compound, space group, method, remark, result, lab value
SrCdSi, "P63/mmc, no. 194", PET-OMat-S (machine-learned potential), without LO-TO splitting, top optical phonon 265 cm-1, -
antimony sesquioxide, "P21/c, no. 14", DD-RSH-CAM, -, theoretical smallest direct gap 4.084 eV, "Sb2O3 (Pccn): band gap = 3.32 eV (powder, UV-Vis diffuse reflectance)"